Computed values

| formula | space group | case | experiment | theory | volume [A^3/atom] |
|---|---|---|---|---|---|
| NiPdGe2 | Pmn21 | -1% uniaxial strain parallel to [001] | - | MACE-MPA-0 (machine-learned potential) | 15.1 |
| wurtzite CdTe | - | - | CdTe (F-43m): volume = 34.01 Å³/atom (diffraction) | PET-OMAD-S (machine-learned potential) | 34.3 |
| Cu3Mn2 | C2/m | +2% isotropic strain within the (001) plane | - | PBEsol | 12.1 |
| L12 FeNi3 | - | at 2.5 GPa | FeNi3 (Pm-3m) at ambient pressure: volume = 11.14 Å³/atom (diffraction) | PBEsol | 10.5 |